- cubic Na2Te (sodium telluride) (space group Fm-3m), -0.8% equibiaxial strain in (001): WC V/N 32 Å³ per atom; vs observed: unstrained Na2Te (Fm-3m): volume = 32.42 Å³/atom (diffraction)
- C54 titanium disilicide (space group Fddd), uniaxial [010] strain of -1.5%: DFT-r2SCAN V/N 14 Å³ per atom; vs observed: unstrained TiSi2 (Fddd): volume = 14.14 Å³/atom (diffraction)
- GaAlN2 (space group P3m1), -1% biaxial strain in the (11-20) plane: PBE+D3 V/N 11 Å³ per atom
- tetragonal AlPO4 (aluminum orthophosphate) (space group I-4), under an applied pressure of 4 GPa: DFT (LDA) (remark: doubtful: it relaxed to a cell whose proportions differ from the given one's by over 8%) V/N 11 Å³ per atom; vs observed: AlPO4 (P3121) at ambient pressure: volume = 12.86 Å³/atom (diffraction)
- rhombohedral NiCuAl2 (space group R3m): EAM (force field) (remark: doubtful: it relaxed to a cell whose proportions differ from the given one's by over 8%) V/N 14 Å³ per atom
- tetragonal TiZr2N3 (space group I4/mmm): PET-OMAD-S (machine-learned potential) V/N 11 Å³ per atom
- rhombohedral Ta3W3Al2 (space group R32): EAM (force field) V/N 18 Å³ per atom
- Si2GeSn (space group P-4m2), -2% biaxial strain in the (001) plane: GFN1-xTB (tight binding) V/N 25 Å³ per atom
- tetragonal ZrO2 (zirconium oxide) (space group P4_2/nmc), under an applied pressure of 5 GPa: rigid-ion Morse (force field) (remark: doubtful: this method may have relaxed the cell to another structure than the given one) V/N 11 Å³ per atom; vs observed: ZrO2 (P42/nmc) at ambient pressure: volume = 11.13 Å³/atom (diffraction)
- rock-salt ScS (space group Fm-3m), +1.6% uniaxial strain along [001]: DFT-PBEsol V/N 17 Å³ per atom; vs observed: unstrained ScS (Fm-3m): volume = 17.23 Å³/atom (diffraction)
- tetragonal MgCd2Te3 (space group I-4m2): DFT-PBEsol V/N 34 Å³ per atom
- cubic ordered AuAl0.75Ga1.25 (space group P-43m): PET-OMAD-S (machine-learned potential) V/N 18 Å³ per atom